With PBEsol, we obtain for Al2ZnO4 spinel a volume of 9.5 Å3/atom. In the lab, it shows a volume of 9.44 Å³/atom (diffraction).
With PBE, we obtain for the (11-20) surface of ZrSiC2 [P3m1] (4.9 Å film) a work function of 3.46 eV.
With PBEsol, we obtain for the (010) intermetallic MoMn surface [Cmmm] (thickness t = 6.4 Å) (remark: doubtful) a DOS near E_F (about ±0.2 eV) of 1.262 states/eV per atom, a spin polarisation of the electronic states near the Fermi level of 17.10 % and a largest local magnetic moment (spin contribution) of 2.017 Bohr magnetons.
With r2SCAN, we obtain for Sc3In5BAl3N12 [P31m] a density ρ of 5.177 g/cc, a mean nearest-neighbour distance of 1.928 angstrom, an a-axis lattice constant of 5.789 angstrom, a unit-cell parameter c of 10.71 angstrom and an avg. distance from In to its 4 NNs of 2.148 angstrom.
With r2SCAN, we obtain for cubic Laves phase Pd2Eu a largest local magnetic moment (spin contribution) of 6.539 Bohr magnetons. As measured, it has an ordered moment of 7 μB (single crystal, for Eu, magnetization).
With RPBE, we obtain for the (10-10) h-BN-type MgO surface (thickness t = 9.1 Å) a valence band maximum below the vacuum level of 5.08 eV. When MgO (Fm-3m) is measured, the ionisation energy is 9.1 eV (UPS).
With HSEsol, we obtain for the (11-20) 2H-CoAgO2 surface (thickness t = 4.3 Å) a calculated E_gap of 1.40 eV.
With PBEsol, we obtain for the (110) surface of Nb2WMo2 [C2/m] (8.5 Å film) a surface energy γ of 3.16 J/m².
Calculations on the (110) B3 ZnO surface (thickness t = 6.5 Å) with PBE yield a mean nearest-neighbour distance of 1.926 angstrom, a slab thickness between the outermost nuclei of 4.930 angstrom and a minimum distance between any two atoms of 1.878 angstrom.
With PBEsol, we obtain for AgCu3O2 [Cmce] a m_h* (harmonic average over directions) of 0.370 m_0.
Calculations on ordered In0.4Ga0.4Al0.2P [R3m] with r2SCAN (remark: doubtful: it includes the strain energy of another functional's geometry) yield a formation enthalpy of -0.47 eV/atom.
Calculations on 2H-ZnSe with PBEsol yield an a-axis lattice constant of 3.979 angstrom and a unit-cell parameter c of 6.540 angstrom. As measured, it has a = 3.98, c = 6.53 Å (wurtzite).
Calculations on the (100) surface of HfZrO4 [Pmmn] (7.2 Å film) with PBE yield an electron affinity χ of 2.43 eV.
With PBEsol, we obtain for GaAl3Sb3As [Amm2] a longitudinal acoustic velocity (polycrystalline average) of 4.630 km s⁻¹, an isotropic aggregate V_S of 2.583 km s⁻¹ and a Debye temperature (elastic) of 283.2 K.
Calculations on the (001) rutile VO2 surface (thickness t = 4.3 Å) with rev-vdW-DF2 yield a work function of 5.20 eV. Experimentally, VO2 (P21/c) has a work function of 4.81 eV.
With PBEsol, we obtain for the (100) intermetallic Fe2Co5 surface [C2/m] (thickness t = 12.2 Å) a work function of 4.55 eV.
With PBE, we obtain for a neutral Al vacancy (site 3 of 4) in TiTaAl4 [Amm2] (36-atom cell, from the pure elements) a ΔE_f of 1.94 eV.
With PBEsol, we obtain for the (110) facet of NbFeSb (niobium iron antimonide) [F-43m] (thickness t = 6.2 Å) a calculated E_gap of 0.00 eV. In experiments on bulk NbFeSb (F-43m), the band gap is 0.41 eV (room-temperature FTIR reflectance).
Calculations on the (110) B2 RuTi surface (thickness t = 10.9 Å) with PET-OMAD-S (machine-learned potential) yield a surface energy γ of 2.62 J/m².
Calculations on a sheet of ZrVAs2Cl2 [Pm] (1 layer) with LDA yield a magnetic moment per atom of 0.13 Bohr magnetons per atom.
With PBEsol, we obtain for Si-site Al in beta-Si3N4 [P63/m] (substitution level 1/12) a calculated width of the largest electronic gap close to E_F of 4.141 eV and a calculated E_gap (HOMO-LUMO) of 0.000 eV. In experiments on undoped Si3N4 (amorphous), the band gap is 5.0 eV (approximate value).
Calculations on a neutral vacant Ge site (next to 6 Pd and 3 Ti) in TiPdGe (titanium palladium germanide) [P31m] (calculated in a cell of 27 atoms) with PBE yield a DOS near E_F (about ±0.4 eV) of 0.669 states/eV per atom.
Calculations on the (11-20) surface of SnGeSTe [R3m] (6.2 Å film) with HSE06 yield a calculated smallest direct gap of 0.789 eV.
With r2SCAN+D3(BJ)-ATM, we obtain for a two-dimensional crystal of ordered WS1.5Se0.5 [C2/m] (1L) (remark: doubtful) an electron affinity χ of 3.67 eV.
With PBEsol, we obtain for neutral interstitial Li in cubic ScN (supercell size: 32 atoms, chemical potential limit: N-rich) a ΔE_f of 2.38 eV.
Calculations on a neutral Ge-on-Pd antisite in IrPdGe [P4/nmm] (24-atom cell) with PBEsol yield a DOS near E_F (about ±0.4 eV) of 0.529 states/eV per atom.
With PBE, we obtain for TiCu6Ga [P4/mmm] an a-axis lattice constant of 3.851 angstrom and a unit-cell parameter c of 6.957 angstrom.
With PBE, we obtain for the (010) surface of WGeSi [Fmm2] (20.9 Å film) a DOS near E_F (about ±0.2 eV) of 0.453 states/eV per atom.
Calculations on Si4GeC3 [P-43m] with PBE yield a volume of 12.9 Å3/atom.
With PBEsol, we obtain for the (11-20) ordered CdSe0.5Te0.5 surface [P3m1] (thickness t = 6.7 Å) an electron affinity χ of 3.91 eV.
Calculations on δ-HfN with r2SCAN yield a volume of 11.6 Å3/atom. In experiments on it, the volume is 11.53 Å³/atom (diffraction).
With LDA, we obtain for Mg-site Bi (4-fold site) in Mg2Ti3O8 (magnesium titanium oxide) [P63mc] (substitution level 1/4) (remark: doubtful: the moment doesn't fit the electron count, so bands are partly filled on this k-mesh) a total spin magnetic moment of the cell of 0.840 Bohr magnetons and a largest local magnetic moment (spin contribution) of 0.169 Bohr magnetons.